Simulation summary

Calculations on CuCrTe4 (P2/m) (+1.5% biaxial strain in the (100) plane) with PBEsol yield a lowest zone-center optical phonon frequency (negative if imaginary) of 51.67 cm^-1. With r2SCAN, we obtain for Nb6C2ON3 (Cm) (+2.4% biaxial strain in the (001) plane) a lowest zone-center optical phonon frequency (negative if imaginary) of 175.8 cm^-1. With PET-MAD-S 1.6 (machine-learned potential), we obtain for Zn3Hg2S3Te2 (R3m) a lowest zone-center optical phonon frequency (negative if imaginary) of 20.63 cm^-1. In experiments on unstrained Si (Ia-3), the thermal conductivity is 20 W/(m K) (polycrystal, 300 K, measured total). Calculations on silicon (Ia-3) (+1.5% biaxial strain in the (110) plane) with PBEsol (remark: metallic, and in good metals electrons carry most of the heat; the lattice part leaves out scattering by electrons, so may be too high) yield a lowest zone-center optical phonon frequency (negative if imaginary) of 151.4 cm^-1, a Tr(κ_L)/3 at 300 K of 17.05 W/(m·K) and an isotropic average of the lattice thermal conductivity tensor at 300 K in the absence of isotopic disorder of 17.38 W/(m·K). With PBEsol, we obtain for AgGa3As2Se2 (P-4m2) (+2.4% biaxial strain in the (110) plane) a lowest zone-center optical phonon frequency (negative if imaginary) of 34.95 cm^-1. Calculations on InGaAsN (P3m1) with PBEsol yield a lowest zone-center optical phonon frequency (negative if imaginary) of 23.47 cm^-1. Calculations on HgNa2SiS4 (I-42m) (-1.5% uniaxial strain along [110]) with HISS yield a lowest zone-center optical phonon frequency (negative if imaginary) of 50.07 cm^-1. With HSE06, we obtain for CsCl-type cobalt monosilicide (Pm-3m) (-1.5% biaxial strain in the (001) plane) a lowest zone-center optical phonon frequency (negative if imaginary) of 285.4 cm^-1. Calculations on VWSe2Te2 (P3m1) with rVV10 yield a lowest zone-center optical phonon frequency (negative if imaginary) of 21.52 cm^-1. With PET-OMat-S (machine-learned potential), we obtain for ZrCrCN (R3m) (remark: not the ground state) a lowest zone-center optical phonon frequency (negative if imaginary) of 150.7 cm^-1. With HSE06, we obtain for AlAg4Ti (Cmmm) a lowest zone-center optical phonon frequency (negative if imaginary) of 19.08 cm^-1. Calculations on AsSeCl (P3m1) (+3% biaxial strain in the (0001) plane) with PET-MAD-S 1.6+D3(BJ) (machine-learned potential) yield a lowest zone-center optical phonon frequency (negative if imaginary) of 79.50 cm^-1.